First-principles data

Task: estimate the derived from r2SCAN and from the RPA on formation and cohesion (on r2SCAN's orbitals) result for AgTaO3 in R-3c.
Answer: RPA–DFT formation energy discrepancy 0.03 eV atom⁻¹

Q: What does r2SCAN give for MnCoNiAl in Pmmm?
A: The max. atomic moment is 3.38 μB, the saturation magnetisation μ_0M_s is 1.23 T, the magnitude of the spin polarization at the Fermi level is 63 % and the energy advantage of parallel spin alignment over the best alternative arrangement is 78 meV per magnetic atom.
Measurements on MnCoNiAl (alloy, Pm-3m) find a saturation moment per atom of 1.225 μB (magnetometry).

Q: What does r2SCAN give for Ag2CdGeO4 in C2/m?
A: The formation enthalpy is -1.0 eV atom⁻¹.

Task: estimate the r2SCAN+rVV10 result for Zn3NiS5 in Pmn21.
Answer: density ρ 4.23 g/cm3 and cohesive energy E_c 3.58 eV atom⁻¹

Task: estimate the derived from DFT (r2SCAN) result for LiNO3 in P6322.
Answer: energy gap E_g of the r²SCAN calculation used as input to G₀W₀ 2.59 eV

Task: estimate the r2SCAN result for Nd2Zr3N3 in P3m1.
Answer: formation enthalpy -1.4 eV atom⁻¹

Task: estimate the r2SCAN+rVV10 result for GeIr2O7 in Pnma.
Answer: volume per atom 11 Å^3/atom

Task: estimate the r2SCAN result for CaIrAl2 in Cmcm.
Answer: shear modulus μ 43 GPa and tensile modulus 106 GPa

Q: What does HSE06 give for Na2TeI6 in P312?
A: The theoretical band gap E_g is 2.6 eV.

Q: What does r2SCAN+rVV10 give for C3Sb5As in P-1?
A: The volume per atom is 24 Å^3/atom.

Task: estimate the PBEsol+DMFT at 600 K result for MgFeSnO4 in P4122 (double counting: following, bands: pbesol, kelvin: 600).
Answer: smaller of the magnetic-ion shares of the valence and conduction band edge states in DMFT, taken as 0 when no gap exists or a wide band sets it 6 %

Q: What does HSE06 give for La3PdAlS7 in P63?
A: The theoretical band gap E_g is 1.3 eV.

Q: What does r2SCAN+rVV10 give for Mn11As4Te5 in Cmme?
A: The total magnetic moment per atom is 0.0 μB/atom.

Task: estimate the r2SCAN result for MoSiO5 in P4/n.
Answer: volume per atom 12 Å^3/atom

Q: What does r2SCAN+rVV10 give for PdTe4 in P21/m?
A: The total magnetic moment per atom is 0.0 μB/atom.

Q: What does r2SCAN+rVV10 give for AuScTe3 in R-3m?
A: The formation enthalpy is -0.6 eV atom⁻¹.

Q: What does r2SCAN+rVV10 give for Pd5Te4 in I4/m?
A: The formation enthalpy is -0.3 eV atom⁻¹.

Task: estimate the r2SCAN+rVV10 result for AuGeNbO5 in P21/c.
Answer: total magnetic moment per atom 0.0 μB/atom

Task: estimate the r2SCAN result for ScBe4C2N in R3m.
Answer: volume per atom 8 Å^3/atom

Q: What does PBEsol give for the (0001) facet of ZrTa2N2 in P63/mmc?
A: The vacuum work function is 3.8 eV.

Task: estimate the PBEsol result for Co4GeSi in Pna21.
Answer: formation enthalpy -0.3 eV atom⁻¹

Q: What does r2SCAN give for HfInGa2 in I4/mmm?
A: The density ρ is 9.59 g/cm3, the energy above the convex hull of competing phases is 169 meV atom⁻¹, the cohesive energy E_c is 3.82 eV atom⁻¹ and the total density of states (TDOS) at E_F is 0.31 per eV per atom.

Task: estimate the r2SCAN result for LiCr2AlSi2 in P4mm.
Answer: theoretical band gap E_g 0.0 eV

Task: estimate the r2SCAN+rVV10 result for VBSeS3 in C2/m.
Answer: formation enthalpy -0.7 eV atom⁻¹